Simulation summary

MgAu2Al (Fm-3m, cubic) was studied in r2SCAN, where its mean atomic volume equals 16.6 Å^3/atom.
Within PET-OMAD-S (machine-learned potential), AlBiS2 (P2/c, monoclinic) is found to have a mean atomic volume of 21.6 Å^3/atom.
Mg2CdZnO4 (P3m1) (+2.4% biaxial strain in the (0001) plane) was studied in PBEsol, where its mean atomic volume equals 13.1 Å^3/atom.
Within PBEsol, Ba4Zr4O11 (Amm2, orthorhombic) is found to have a mean atomic volume of 15.4 Å^3/atom.
Within PBEsol, Pb3ZnSSe3 (Amm2) (at 0.5 GPa) is found to have a mean atomic volume of 26.4 Å^3/atom.
Be2Si2PAs3 (C2, monoclinic) was studied in PBEsol, where its mean atomic volume equals 18.2 Å^3/atom.
Ba4PtSeI2 (P2/m, monoclinic) was studied in PBEsol, where its mean atomic volume equals 38.1 Å^3/atom.
C24H12B2N4S4 (P-1, triclinic) was studied in HSE06+D3(BJ), where its mean atomic volume equals 12.2 Å^3/atom. Experimentally, it has a volume of 12.53 Å³/atom (173 K, diffraction).
Within r²SCAN+rVV10, BaNiGe2 (Cmcm) is found to have a mean atomic volume of 21.4 Å^3/atom.
Within r2SCAN, Ag3Zn6Ga2BO12 (I222, orthorhombic) is found to have a mean atomic volume of 11.9 Å^3/atom.
Within r2SCAN, Co2Ni2CuAl5 (P2/m, monoclinic) is found to have a mean atomic volume of 11.8 Å^3/atom.
Co2Pt3Ni2 (Cm, monoclinic) was studied in PBEsol, where its mean atomic volume equals 12.6 Å^3/atom.
Pb4SnSTe4 (I4mm, tetragonal) was studied in PET-OMat-S (machine-learned potential), where its mean atomic volume equals 33.7 Å^3/atom.
In2S2Se (R-3m, rhombohedral) was studied in rev-vdW-DF2, where its mean atomic volume equals 23.5 Å^3/atom.
W2CoNiSi2 (R-3m) was studied in r²SCAN+rVV10, where its mean atomic volume equals 14.4 Å^3/atom.
Zr2WGe6 (C222, orthorhombic) was studied in PBEsol, where its mean atomic volume equals 16.6 Å^3/atom.